Computed values

Formula & Space group & System & observed & Functional & Remark & Result \\
\hline
GaAlS2Se & Cm & neutral S vacancy (2-fold site), 30-atom cell, from the pure elements & - & TM & doubtful: it includes the strain energy of another functional's geometry & formation energy E$_{f}$ 2.16 eV \\
BaCuBSe$_{3}$ (001) surface & C2/m & film 21.2 angstroms in thickness & - & HSE06 & - & surface energy per unit area 0.11 J/m^2 \\
Sc$_{3}$In$_{3}$Ga$_{2}$N$_{8}$ & C2/m & neutral In vacancy (V$_\text{In}$) (site 2 of 2), supercell of 48 atoms & - & r2SCAN & - & average outward breathing displacement of the defect's nearest neighbours 0.077 angstrom; displacement d$_{max}$ of the most displaced host atom 0.392 angstrom \\
CuAlSe$_{2}$ (11$\bar{2}$0) surface & R3m & film 9.9 angstroms in thickness & - & HSE06 & - & electron affinity (EA) 4.35 eV \\
Mg$_{4}$YPt$_{5}$ & P4/mmm & - & - & PBEsol & - & frequency of the lowest Γ-point optical mode (negative values denote imaginary frequencies) 48.83 1/cm \\
LaIn3Bi2 & C2/c & (001) surface, 18.4 Å film & - & WC & doubtful: it includes the strain energy of another functional's geometry & surface energy per unit area 0.48 J/m^2 \\
Hf7TiC8 & C2/m & - & - & r2SCAN & - & a-axis lattice constant 11.29 angstrom; lattice parameter b 6.517 angstrom; lattice parameter c 5.642 angstrom \\
ScInCrF$_{6}$ & C2 & neutral F self-interstitial (F$_\text{i}$), supercell of 27 atoms & - & r²SCAN+rVV10 & - & theoretical largest eigenvalue gap in the neighborhood of the Fermi level 1.061 eV; theoretical ε(lowest unoccupied) − ε(highest occupied) 1.061 eV \\
LaAuAs & P63/mmc & (11-20) surface, 4.4 Å film & - & SevenNet-l3i5 (machine-learned potential) & - & surface energy per unit area 0.67 J/m^2 \\
Sn$_{3}$PO$_{4}$F$_{3}$ & R3 & P-site As (As$_\text{P}$), on 1 of 4 sublattice sites & Sn3PO4F3 (R3): optical gap = 4.31 eV (at room temperature, by diffuse reflectance, on a powder) & HSE03 & - & theoretical largest eigenvalue gap in the neighborhood of the Fermi level 4.658 eV; theoretical ε(lowest unoccupied) − ε(highest occupied) 4.658 eV \\
Mg$_{2}$SeI$_{2}$ & R$\bar{3}$m & - & - & HSE06+D3 & - & a-axis lattice constant 4.003 angstrom; lattice parameter c 30.76 angstrom; mass density 4.451 g/cm^3; nearest-neighbor distance averaged over all atoms 2.815 angstrom; avg. interlayer spacing 10.25 angstrom \\
SrAu$_{2}$Cu (10$\bar{1}$0) surface & R$\bar{3}$m & film 6.4 angstroms in thickness & - & r²SCAN+SOC & doubtful & DOS near E$_{F}$ (about ±0.2 eV) 0.379 states/eV per atom \\
oP10-FeB$_{4}$ (001) surface & - & film 6.0 angstroms in thickness & - & PBEsol & - & DOS near E$_{F}$ (about ±0.2 eV) 0.285 states/eV per atom; spin polarisation in the vicinity of the Fermi level -5.13 %; largest local spin magnetic moment μ$_{spin}$ 0.699 μ_B \\
RbCrSnSe$_{4}$ & Pm & neutral Se vacancy (V$_\text{Se}$) (site 2 of 4), supercell of 28 atoms & - & HISS & - & net spin magnetization integrated over the cell 12 μ_B; largest local spin magnetic moment μ$_{spin}$ 3.259 μ_B \\
CaY$_{2}$Au$_{3}$ (101) surface & P4/mmm & film 10.1 angstroms in thickness & - & optB88-vdW & doubtful: it includes the strain energy of another functional's geometry & surface energy per unit area 1.29 J/m^2 \\
In$_{3}$Al$_{2}$AsSb$_{4}$ & I$\bar{4}$m2 & - & - & DSH & - & theoretical largest eigenvalue gap in the neighborhood of the Fermi level 0.776 eV; theoretical ε(lowest unoccupied) − ε(highest occupied) 0.776 eV \\